{"formula": "Ni9AlSn2", "sg": "#123", "xc": "r2SCAN", "volume per atom [Å^3/atom]": 12.0}
{"formula": "Tb3Rh3Ga8", "sg": "#71", "xc": "r2SCAN", "volume per atom [Å^3/atom]": 17.8}
{"formula": "ZrFe", "sg": "#63", "xc": "r2SCAN", "volume per atom [Å^3/atom]": 17.5}
{"formula": "Y3HfSb5", "sg": "#193", "xc": "r2SCAN+rVV10", "volume per atom [Å^3/atom]": 25.7}
{"formula": "Fe2Si", "sg": "#189", "xc": "r2SCAN", "volume per atom [Å^3/atom]": 11.5}
{"formula": "Au8ZnGa2", "sg": "P-1", "xc": "r2SCAN", "volume per atom [Å^3/atom]": 17.4}
{"formula": "antiperovskite Nd3PbN", "xc": "r2SCAN+rVV10", "volume per atom [Å^3/atom]": 25.0}
{"formula": "RbAgSb2S4", "sg": "#15", "xc": "r2SCAN+rVV10", "volume per atom [Å^3/atom]": 27.8}
{"formula": "Rb2LiAlBr6", "sg": "#164", "xc": "r2SCAN+rVV10", "volume per atom [Å^3/atom]": 29.1}
{"formula": "Tl2SrCaBr6", "sg": "#146", "xc": "r2SCAN+rVV10", "volume per atom [Å^3/atom]": 36.0}
{"formula": "LiY2AgSe4", "sg": "#10", "xc": "r2SCAN", "volume per atom [Å^3/atom]": 23.8}
{"formula": "InAlSn2", "sg": "#123", "xc": "r2SCAN", "volume per atom [Å^3/atom]": 24.6}
{"formula": "Zn2In2Ga", "sg": "#127", "xc": "r2SCAN", "volume per atom [Å^3/atom]": 20.2}
{"formula": "KPbCl3", "sg": "#63", "xc": "r2SCAN+rVV10", "volume per atom [Å^3/atom]": 29.6}
{"formula": "Ti2Bi", "sg": "#63", "xc": "r2SCAN", "volume per atom [Å^3/atom]": 19.6}
{"formula": "CaAu2Al4", "sg": "#62", "xc": "r2SCAN", "volume per atom [Å^3/atom]": 18.5}
{"formula": "AgAuBr4", "sg": "#15", "xc": "r2SCAN+rVV10", "volume per atom [Å^3/atom]": 27.7}
{"formula": "Se2Cl2", "sg": "P21/c", "xc": "r2SCAN+rVV10", "volume per atom [Å^3/atom]": 28.7, "measured": "volume 29.72 Å³/atom (diffraction)"}
{"formula": "Hf4Ni2Ga5", "sg": "#10", "xc": "r2SCAN", "volume per atom [Å^3/atom]": 16.8}
{"formula": "Tl2CmP2S7", "sg": "#12", "xc": "r2SCAN+rVV10", "volume per atom [Å^3/atom]": 24.9}
{"formula": "Zn2GaSbO6", "sg": "#146", "xc": "r2SCAN", "volume per atom [Å^3/atom]": 10.4}
{"formula": "Ba2ZnGa3", "sg": "Cm", "xc": "r2SCAN", "volume per atom [Å^3/atom]": 25.8}
{"formula": "Ti4Ru3Pt", "sg": "#47", "xc": "r2SCAN", "volume per atom [Å^3/atom]": 14.7}
{"formula": "CaLaSn", "sg": "#129", "xc": "r2SCAN", "volume per atom [Å^3/atom]": 33.3}
{"formula": "BiSc6Se4", "sg": "#63", "xc": "r2SCAN", "volume per atom [Å^3/atom]": 21.7}
{"formula": "Ti2CrPd", "sg": "#123", "xc": "r2SCAN", "volume per atom [Å^3/atom]": 14.7}
{"formula": "CsKNaBi", "sg": "#164", "xc": "r2SCAN+rVV10", "volume per atom [Å^3/atom]": 42.5}
{"formula": "Na2Ru2O7", "sg": "#12", "xc": "r2SCAN", "volume per atom [Å^3/atom]": 15.2}
{"formula": "Li2Pt(OH)6", "sg": "#147", "xc": "r2SCAN+rVV10", "volume per atom [Å^3/atom]": 7.3}
{"formula": "Nb2NiS4", "sg": "#58", "xc": "r2SCAN", "volume per atom [Å^3/atom]": 16.6}
{"formula": "Tl2Ti(BO3)2", "sg": "R-3m", "xc": "r2SCAN+rVV10", "volume per atom [Å^3/atom]": 13.2}
{"formula": "LaMgAg2", "sg": "#38", "xc": "r2SCAN", "volume per atom [Å^3/atom]": 24.8}